First-principles data

formula  symmetry  system  method  result  observed
Hg₅SSe₄SnTe  No. 8  -  DFT-PBEsol  avg. NN distance at the Hg site (6 neighbors) 2.878 Å  -
TiN  P$\bar{6}$m2  lattice parameters set to MoN values  WC  net spin moment 0.31 μB/atom  -
A15 Nb$_3$Si  Pm$\bar{3}$n  (001) in-plane biaxial strain of -1.5%  OFR2  cell volume per atom 16.0 A^3/atom  unstrained Nb3Si (Pm-3m): volume = 18.79 Å³/atom (diffraction)
AgCu$_4$Mg$_3$Zn  Fmm2  -  DFT (r2SCAN)  cell volume per atom 14.8 A^3/atom  -
Si$_2$GeO$_6$  C2  -  LAK  computed band-gap energy 5.48 eV  -
RbKNaSb  P63mc  -  PET-MAD-S 1.6 (machine-learned potential)  ΔE$_f$ -0.58 eV atom⁻¹  -
MgAg2SiTe4  I-42m  -  hybrid DFT (HSE06)  ΔE$_f$ -0.38 eV atom⁻¹  -
Ta$_2$Ti$_2$Cu$_3$  P3m1  -  DFT (LDA)  density of states N(E) averaged over approximately E$_F$ ± 0.2 eV 1.079 states/eV per atom  -